1. rock-salt vanadium carbide: PET-OMAD-S (machine-learned potential) G$_{VRH}$ 177.5 GPa, Young's modulus E in the Hill approximation 440.6 GPa, second-order elastic constant C$_{11}$ 587.2 GPa, second-order elastic constant C$_{12}$ 131.8 GPa, second-order elastic constant C$_{44}$ 150.1 GPa, Poisson's ratio (Voigt–Reuss–Hill average) 0.241 [measured: shear modulus 159 GPa, Young's modulus 422 GPa, Poisson's ratio 0.22 (298 K)]
2. Co$_{2}$PdSi$_{6}$ (Immm, No. 71): MACE-MPA-0 (machine-learned potential) G$_{VRH}$ 39.41 GPa, Young's modulus E in the Hill approximation 109.5 GPa
3. tetragonal bismuth oxybromide: PBE+D3(BJ) G$_{VRH}$ 25.16 GPa, Young's modulus E in the Hill approximation 62.08 GPa, second-order elastic constant C$_{11}$ 116.9 GPa, second-order elastic constant C$_{12}$ 57.58 GPa, second-order elastic constant C$_{13}$ 22.91 GPa
4. Ti$_{2}$N$_{2}$ClBr (Pmm2, No. 25): SevenNet-0+D3(BJ) (machine-learned potential) G$_{VRH}$ 26.97 GPa, Young's modulus E in the Hill approximation 67.14 GPa, Poisson's ratio (Voigt–Reuss–Hill average) 0.245
5. In4GaSb5 (R3m): PET-OMat-S (machine-learned potential) G$_{VRH}$ 17.65 GPa, Young's modulus E in the Hill approximation 46.00 GPa, second-order elastic constant C$_{11}$ 65.91 GPa, second-order elastic constant C$_{12}$ 27.98 GPa, second-order elastic constant C$_{13}$ 22.24 GPa, second-order elastic constant C$_{33}$ 74.64 GPa
6. Zn4SSe2Te (I-4): Stillinger-Weber (force field) G$_{VRH}$ 33.28 GPa, Young's modulus E in the Hill approximation 87.11 GPa, second-order elastic constant C$_{11}$ 111.3 GPa, second-order elastic constant C$_{12}$ 59.85 GPa, second-order elastic constant C$_{13}$ 58.09 GPa, second-order elastic constant C$_{33}$ 108.2 GPa
7. BaSr2Ti3O9 (Cmmm): rigid-ion Morse (force field) G$_{VRH}$ 92.16 GPa, Young's modulus E in the Hill approximation 233.4 GPa, Poisson's ratio (Voigt–Reuss–Hill average) 0.266, longitudinal sound velocity v$_{l}$ (polycrystalline) 7.327 km s⁻¹, polycrystalline shear wave velocity 4.135 km s⁻¹, Debye temperature from elastic constants 592.8 K
8. YBiO2Te (I4mm): MACE-MPA-0 (machine-learned potential) G$_{VRH}$ 30.88 GPa, Young's modulus E in the Hill approximation 81.75 GPa, second-order elastic constant C$_{11}$ 146.5 GPa, second-order elastic constant C$_{12}$ 53.07 GPa, second-order elastic constant C$_{13}$ 47.44 GPa, second-order elastic constant C$_{33}$ 113.0 GPa
9. Li$_{3}$AuCl$_{4}$ (I4/mmm, No. 139): PET-OMat-S (machine-learned potential) G$_{VRH}$ 10.01 GPa, Young's modulus E in the Hill approximation 27.18 GPa, second-order elastic constant C$_{11}$ 54.74 GPa, second-order elastic constant C$_{12}$ 42.26 GPa, second-order elastic constant C$_{13}$ 23.28 GPa, second-order elastic constant C$_{33}$ 29.39 GPa
10. Cu$_{3}$Br$_{2}$I (I4/mmm, No. 139): GFN1-xTB (tight binding) G$_{VRH}$ 25.30 GPa, Young's modulus E in the Hill approximation 67.68 GPa, second-order elastic constant C$_{11}$ 99.94 GPa, second-order elastic constant C$_{12}$ 55.61 GPa, second-order elastic constant C$_{13}$ 48.71 GPa
11. Heusler Ru$_{2}$FeSn: MACE-MPA-0 (machine-learned potential) G$_{VRH}$ 79.85 GPa, Young's modulus E in the Hill approximation 210.8 GPa, second-order elastic constant C$_{11}$ 273.5 GPa, second-order elastic constant C$_{12}$ 155.9 GPa, second-order elastic constant C$_{44}$ 98.01 GPa, Poisson's ratio (Voigt–Reuss–Hill average) 0.320
12. In$_{2}$B$_{2}$PSbAs$_{2}$ (C2, No. 5): PET-OMAD-S (machine-learned potential) G$_{VRH}$ 46.93 GPa, Young's modulus E in the Hill approximation 118.6 GPa, Poisson's ratio (Voigt–Reuss–Hill average) 0.264, H$_{V}$ (empirical estimate) 7.087 GPa, longitudinal sound velocity v$_{l}$ (polycrystalline) 5.051 km s⁻¹, polycrystalline shear wave velocity 2.862 km s⁻¹
13. CsRbAgInI₆ (F4̄3m): PET-MAD-S 1.6 (machine-learned potential) G$_{VRH}$ 11.24 GPa, Young's modulus E in the Hill approximation 29.05 GPa, second-order elastic constant C$_{11}$ 44.71 GPa, second-order elastic constant C$_{12}$ 12.54 GPa, second-order elastic constant C$_{44}$ 8.81 GPa
14. Ti$_{3}$SiGe$_{4}$ (P-43m, No. 215), on the lattice of Sn3SiGe4: PET-OMat-S (machine-learned potential) G$_{VRH}$ 6.65 GPa, Young's modulus E in the Hill approximation 18.79 GPa, second-order elastic constant C$_{11}$ 42.91 GPa, second-order elastic constant C$_{12}$ 32.49 GPa, second-order elastic constant C$_{44}$ 7.83 GPa
15. AuZn3 (R-3m): PET-OMAD-S (machine-learned potential) G$_{VRH}$ 15.43 GPa, Young's modulus E in the Hill approximation 44.01 GPa, second-order elastic constant C$_{11}$ 118.0 GPa, second-order elastic constant C$_{12}$ 107.0 GPa, second-order elastic constant C$_{13}$ 58.28 GPa, second-order elastic constant C$_{33}$ 210.3 GPa
16. Sn$_{2}$GeSi$_{5}$ (Cm, No. 8): DFT (LDA) G$_{VRH}$ 49.88 GPa, Young's modulus E in the Hill approximation 123.0 GPa
17. CdV2O6 (Fm-3m): PET-MAD-S 1.6+D3(BJ) (machine-learned potential) G$_{VRH}$ 101.0 GPa, Young's modulus E in the Hill approximation 263.0 GPa, second-order elastic constant C$_{11}$ 416.4 GPa, second-order elastic constant C$_{12}$ 124.8 GPa, second-order elastic constant C$_{44}$ 78.64 GPa, Poisson's ratio (Voigt–Reuss–Hill average) 0.302
18. GaAlNP (P3m1, No. 156): DFT-PBEsol (remark: doubtful) G$_{VRH}$ 44.71 GPa, Young's modulus E in the Hill approximation 118.2 GPa, second-order elastic constant C$_{11}$ 158.1 GPa, second-order elastic constant C$_{12}$ 84.87 GPa, second-order elastic constant C$_{13}$ 67.28 GPa, second-order elastic constant C$_{33}$ 251.5 GPa
19. NiGe (nickel germanide) (Pm-3m, No. 221): PET-OMAD-S (machine-learned potential) G$_{VRH}$ 1.72 GPa, Young's modulus E in the Hill approximation 5.14 GPa, second-order elastic constant C$_{11}$ 144.5 GPa, second-order elastic constant C$_{12}$ 138.1 GPa, second-order elastic constant C$_{44}$ 1.11 GPa
20. wurtzite gallium arsenide (P6$_{3}$mc, No. 186): GFN1-xTB (tight binding) G$_{VRH}$ 27.45 GPa, Young's modulus E in the Hill approximation 70.24 GPa, second-order elastic constant C$_{11}$ 94.35 GPa, second-order elastic constant C$_{12}$ 35.74 GPa, second-order elastic constant C$_{13}$ 25.35 GPa, second-order elastic constant C$_{33}$ 116.2 GPa [measured: GaAs (F-43m): shear modulus 46.6 GPa, Young's modulus 119 GPa (single crystal)]
21. Hf₂TiRuN₄ (Pmmm): PET-OMat-S (machine-learned potential) G$_{VRH}$ 110.7 GPa, Young's modulus E in the Hill approximation 289.5 GPa, Poisson's ratio (Voigt–Reuss–Hill average) 0.308, longitudinal sound velocity v$_{l}$ (polycrystalline) 6.080 km s⁻¹, polycrystalline shear wave velocity 3.202 km s⁻¹, Debye temperature from elastic constants 482.1 K
22. Ta2NbN3 (Imm2): PET-MAD-S 1.6 (machine-learned potential) G$_{VRH}$ 216.2 GPa, Young's modulus E in the Hill approximation 512.7 GPa
23. ZrNbCrN$_{3}$ (Imm2, No. 44): SevenNet-0 (machine-learned potential) G$_{VRH}$ 64.21 GPa, Young's modulus E in the Hill approximation 179.0 GPa, Poisson's ratio (Voigt–Reuss–Hill average) 0.394, longitudinal sound velocity v$_{l}$ (polycrystalline) 7.211 km s⁻¹, polycrystalline shear wave velocity 3.016 km s⁻¹, Debye temperature from elastic constants 458.0 K
24. Ga$_{2}$NbSbO$_{8}$ (Cm, No. 8): MACE-MPA-0 (machine-learned potential) G$_{VRH}$ 55.45 GPa, Young's modulus E in the Hill approximation 148.4 GPa, Poisson's ratio (Voigt–Reuss–Hill average) 0.338, longitudinal sound velocity v$_{l}$ (polycrystalline) 6.633 km s⁻¹, polycrystalline shear wave velocity 3.278 km s⁻¹, Debye temperature from elastic constants 466.8 K
25. Al$_{2}$NP (P3m1, No. 156): DFT (LDA) G$_{VRH}$ 57.94 GPa, Young's modulus E in the Hill approximation 150.0 GPa, second-order elastic constant C$_{11}$ 194.5 GPa, second-order elastic constant C$_{12}$ 81.76 GPa, second-order elastic constant C$_{13}$ 72.35 GPa, second-order elastic constant C$_{33}$ 259.5 GPa
26. Mg2AlVO6 (Cc): PET-OMat-S (machine-learned potential) G$_{VRH}$ 48.80 GPa, Young's modulus E in the Hill approximation 126.6 GPa, Poisson's ratio (Voigt–Reuss–Hill average) 0.297, longitudinal sound velocity v$_{l}$ (polycrystalline) 7.347 km s⁻¹, polycrystalline shear wave velocity 3.945 km s⁻¹, Debye temperature from elastic constants 576.3 K
27. SnGeSi14 (P-42m): GFN1-xTB (tight binding) G$_{VRH}$ 41.79 GPa, Young's modulus E in the Hill approximation 107.3 GPa, second-order elastic constant C$_{11}$ 123.9 GPa, second-order elastic constant C$_{12}$ 61.37 GPa, second-order elastic constant C$_{13}$ 62.30 GPa, second-order elastic constant C$_{33}$ 124.0 GPa
28. BaCa2PbS (P4/mmm): WC G$_{VRH}$ 22.76 GPa, Young's modulus E in the Hill approximation 56.63 GPa, second-order elastic constant C$_{11}$ 85.82 GPa, second-order elastic constant C$_{12}$ 18.41 GPa, second-order elastic constant C$_{13}$ 7.51 GPa, second-order elastic constant C$_{33}$ 93.28 GPa
29. MgHg2Zn5Te8 (P3m1): PET-MAD-S 1.6 (machine-learned potential) G$_{VRH}$ 18.89 GPa, Young's modulus E in the Hill approximation 49.42 GPa, second-order elastic constant C$_{11}$ 68.57 GPa, second-order elastic constant C$_{12}$ 31.52 GPa, second-order elastic constant C$_{13}$ 24.95 GPa, second-order elastic constant C$_{33}$ 86.68 GPa
30. Ga$_{2}$SeS (P-6m2, No. 187): DFT (LDA) G$_{VRH}$ 20.66 GPa, Young's modulus E in the Hill approximation 51.80 GPa, second-order elastic constant C$_{11}$ 112.5 GPa, second-order elastic constant C$_{12}$ 31.19 GPa, second-order elastic constant C$_{13}$ 12.72 GPa
31. Sn$_{4}$PbGeS$_{6}$ (C2/m, No. 12): PET-OMAD-S (machine-learned potential) G$_{VRH}$ 24.83 GPa, Young's modulus E in the Hill approximation 65.02 GPa, Poisson's ratio (Voigt–Reuss–Hill average) 0.309, longitudinal sound velocity v$_{l}$ (polycrystalline) 3.992 km s⁻¹, polycrystalline shear wave velocity 2.098 km s⁻¹, Debye temperature from elastic constants 244.8 K
32. low quartz (silica): SevenNet-l3i5 (machine-learned potential) G$_{VRH}$ 40.72 GPa, Young's modulus E in the Hill approximation 84.68 GPa, second-order elastic constant C$_{11}$ 80.14 GPa, second-order elastic constant C$_{12}$ -1.43 GPa, second-order elastic constant C$_{13}$ 8.17 GPa, second-order elastic constant C$_{33}$ 87.19 GPa [measured: shear modulus 45 GPa (quartz), Young's modulus 76 GPa (quartz, single crystal, whisker, along whisker axis), C11 85.1 GPa (α-quartz, single crystal), C12 7.09 GPa (α quartz, single crystal), C13 11.93 GPa (α-quartz), C33 106.1 GPa (α (trigonal), single crystal, 298 K)]